Calculated properties

Within CHGNet 0.3.0 (machine-learned potential), hexagonal Ta2N (P-31m, No. 162) is found to have a mean atomic volume of 13.5 Å³/atom.
AlGa2Sb3 (Cm, No. 8) was studied in GGA-PBEsol, where its mean atomic volume equals 28.8 Å³/atom.
1T-HfSe2 (P-3m1) was studied in PET-OMat-S+D3(BJ) (machine-learned potential), where its mean atomic volume equals 24.3 Å³/atom.
Within GFN1-xTB (tight binding), In6P4SbAs (C2, No. 5) is found to have a mean atomic volume of 27.8 Å³/atom.
Within SevenNet-l3i5 (machine-learned potential), Pb2SeTe (P4/mmm, No. 123) is found to have a mean atomic volume of 32.9 Å³/atom.
Within PBE+D3(BJ), HfSTe (P3m1, No. 156) is found to have a mean atomic volume of 25.1 Å³/atom.
Within PET-MAD-S 1.6+D3(BJ) (machine-learned potential), cotunnite-type CaF2 is found to have a mean atomic volume of 12.1 Å³/atom. In experiments on CaF2 (Fm-3m), the volume is 13.59 Å³/atom (diffraction).
Within MACE-MPA-0 (machine-learned potential), Sn2GeCSi4O16 (C2, No. 5) is found to have a mean atomic volume of 15.0 Å³/atom.
Within PBEsol+D3, AlAs (Cmc2_1, No. 36) is found to have a mean atomic volume of 22.9 Å³/atom. In the lab, AlAs (F-43m) shows a volume of 22.67 Å³/atom (diffraction).
B4 MgSe was studied in PET-OMAD-S (machine-learned potential), where its mean atomic volume equals 26.1 Å³/atom.
Within GGA-PBE, InBiO3 (R32, No. 155) is found to have a mean atomic volume of 15.2 Å³/atom. Measurements on InBiO3 (Pna21) find a volume of 13.99 Å³/atom (diffraction).
Within GGA-PBEsol, CdInAlO4 (R3m) is found to have a mean atomic volume of 12.2 Å³/atom.
MoW (Imma, No. 74) was studied in EAM (force field), where its mean atomic volume equals 15.9 Å³/atom.
Within GGA-PBEsol, MgAl2TiN4 (P-6m2) is found to have a mean atomic volume of 10.8 Å³/atom.
Within GGA-PBE, HfTiZr2Si4O16 (C2) is found to have a mean atomic volume of 9.8 Å³/atom.
AlIn5N4As2 (Cm, No. 8) was studied in LDA, where its mean atomic volume equals 17.6 Å³/atom.
HfZrGeSiO8 (Pmmm, No. 47) was studied in AM05, where its mean atomic volume equals 10.9 Å³/atom.
thortveitite-type V2Cd2O7 was studied in PET-OMat-S (machine-learned potential), where its mean atomic volume equals 14.9 Å³/atom. In experiments on V2Cd2O7 (P-1), the volume is 12.79 Å³/atom (296 K, diffraction).
Within GGA-PBEsol, CoFe5 (Cmmm, No. 65) is found to have a mean atomic volume of 11.0 Å³/atom.
rock-salt BaSe was studied in GGA-PBEsol, where its mean atomic volume equals 35.4 Å³/atom. Experiment gives it a volume of 35.94 Å³/atom (diffraction).
Within PET-OMat-S (machine-learned potential), NiFeB (Fmmm, No. 69) is found to have a mean atomic volume of 8.8 Å³/atom.
Within GGA-PBE, δ-TiH2 is found to have a mean atomic volume of 7.2 Å³/atom. Experimentally, TiH2 (Fm-3m) has a volume of 7.42 Å³/atom (diffraction).
MoZr3C4 (C2/m, No. 12) was studied in GGA-PBEsol, where its mean atomic volume equals 11.9 Å³/atom.
CuAgO4 (Imma, No. 74) was studied in GGA-PBEsol, where its mean atomic volume equals 12.7 Å³/atom.
Na3N (P6/mmm) was studied in SevenNet-l3i5 (machine-learned potential), where its mean atomic volume equals 20.7 Å³/atom. Measurements on Na3N (Pm-3m) find a volume of 26.37 Å³/atom (293 K, diffraction).
Mg4SO3 (Pm-3m, No. 221) was studied in revTPSS, where its mean atomic volume equals 11.8 Å³/atom.
InTlClBr (P4mm, No. 99) was studied in MACE-MPA-0 (machine-learned potential), where its mean atomic volume equals 32.7 Å³/atom.
V2ErGdO8 (I-4m2, No. 119) was studied in PET-OMat-S (machine-learned potential), where its mean atomic volume equals 13.8 Å³/atom.
Within LDA, L12 Co3Al is found to have a mean atomic volume of 10.4 Å³/atom.
Within PET-OMat-S (machine-learned potential), AlNiCo2 (I4/mmm, No. 139) is found to have a mean atomic volume of 11.3 Å³/atom.
Within GGA-PBE, In2AlScO6 (R3, No. 146) is found to have a mean atomic volume of 11.8 Å³/atom.
Sc5Lu3Te (P-62m, No. 189) was studied in GGA-PBE, where its mean atomic volume equals 26.0 Å³/atom.